At the r2SCAN meta-GGA level, LiYRuRh₃ in P6₃mc shows a V/N of 16.4 Å3/atom.
At the r2SCAN+U level, Li₄WO₅ in Cc shows a V/N of 8.7 Å3/atom.
At the r2SCAN+rVV10 level, Sn(OH)₂ in C2/c shows a V/N of 11.4 Å3/atom.
According to r2SCAN+rVV10, TlPb2InS4 in Cmmm has a V/N of 25.1 Å3/atom.
At the r2SCAN meta-GGA level, HfVGe in I4/mmm shows a V/N of 16.6 Å3/atom.
According to r2SCAN+rVV10, BaLa₂Se₄ in I4̄2d has a V/N of 28.3 Å3/atom.
According to r2SCAN+rVV10, Ca₂O(OH)₂ in R3̄m has a V/N of 11.3 Å3/atom.
According to r2SCAN meta-GGA, AcPd₃ in Pm3̄m has a V/N of 19.7 Å3/atom.
According to r2SCAN meta-GGA, BaNbO₂N in P3₁ has a V/N of 14.2 Å3/atom.
At the r2SCAN meta-GGA level, ScRhPd₂H₂ in C2 shows a V/N of 11.1 Å3/atom.
According to r2SCAN meta-GGA, LiH in P42/mnm has a V/N of 10.2 Å3/atom. As measured, LiH (Fm-3m) has a volume of 8.45 Å³/atom (diffraction).
According to vdW-DF-cx, BiClF₂ in Cm has a V/N of 20.6 Å3/atom.
According to r2SCAN meta-GGA, VCrB₄ in R3̄m has a V/N of 7.8 Å3/atom.
According to HSE06 hybrid DFT, MgSbAs in I212121 has a V/N of 27.1 Å3/atom.
At the r2SCAN meta-GGA level, CsF₃ in I4/mcm shows a V/N of 20.8 Å3/atom.
According to r2SCAN meta-GGA, Ca₂Pd₂Ge in Fdd2 has a V/N of 21.4 Å3/atom.